Simulation summary

Compound & Symmetry & Case & experiment & Method & Remark & Highest zone-center phonon [cm-1] \\
\hline
GaAl$_{2}$PAs$_{2}$ & I$\bar{4}$m2, tetragonal & +3% biaxial strain parallel to (001) & - & DFT-r2SCAN & without LO-TO splitting & 402 \\
ordered Mg$_{0.5}$Zn$_{0.5}$S$_{0.5}$Se$_{0.5}$ & R3m, rhombohedral & using the CdZnSSe cell parameters & - & DFT-PBE & doubtful; without LO-TO splitting & 300 \\
ordered Hf$_{0.4}$Ti$_{0.6}$C & R$\bar{3}$m, rhombohedral & - & - & PET-MAD-S 1.6 (machine-learned potential) & without LO-TO splitting & 713 \\
AsI$_{3}$ & R$\bar{3}$, rhombohedral & at 2 GPa & AsI3 (R-3) at ambient pressure: highest zone-centre phonon = 216 cm⁻¹ (solid-state vibrational spectra) & r2SCAN+D3(BJ) & without LO-TO splitting & 208 \\
AlBNP & P$\bar{6}$m2, hexagonal & strained +4.5% in shear between [1$\bar{1}$00] and [11$\bar{2}$0] & - & DFT (LDA) & without LO-TO splitting & 1057 \\
In$_{2}$GaP$_{3}$ & Imm2, orthorhombic & - & - & DFT-r2SCAN & without LO-TO splitting & 366 \\
rutile-type SiO$_{2}$ & - & strained +0.75% in shear between [110] and [001] & unstrained SiO2 (P42/mnm): highest zone-centre phonon = 966.2 cm⁻¹ (Raman) & DFT-PBEsol & doubtful: differences from other cells or methods may come from unequal k-meshes, smearings or other settings; without LO-TO splitting & 926 \\
TiO$_{2}$ & Fd$\bar{3}$m, cubic & -1.2% biaxial strain parallel to (001) & unstrained TiO2 (rutile, P42/mnm): highest zone-centre phonon = 826 cm⁻¹ (Raman-active B2g mode) & DFT-PBEsol & without LO-TO splitting & 998 \\
GaAlNP & P3m1, trigonal & +1.6% biaxial strain parallel to (0001) & - & DFT (LDA) & without LO-TO splitting & 704 \\
Cd3SeTe2 & P3m1 & - & - & vdW-DF2 & without LO-TO splitting & 161 \\
RbZn$_{2}$AsS & I$\bar{4}$m2, tetragonal & - & - & DFT-PBE & without LO-TO splitting & 319 \\
Sn$_{2}$CSi$_{2}$ & R3m, rhombohedral & - & - & SevenNet-0 (machine-learned potential) & without LO-TO splitting & 755 \\
hexagonal close-packed W & - & - & - & PW91 & without LO-TO splitting & 207 \\
CdS & P6$_{3}$mc, hexagonal & - & CdS (F-43m): highest zone-centre phonon = 246 cm⁻¹ (film, 4.1 nm, 100 K, in situ resonant Raman) & DFT-PBEsol & without LO-TO splitting & 296 \\
YGaAl2N4 & P-42m & on the lattice of ScGaAl2N4 & - & DFT-PBEsol & without LO-TO splitting & 736 \\
CsRbSbTlCl$_{6}$ & F$\bar{4}$3m, cubic & - & - & DFT-PBEsol & without LO-TO splitting & 263 \\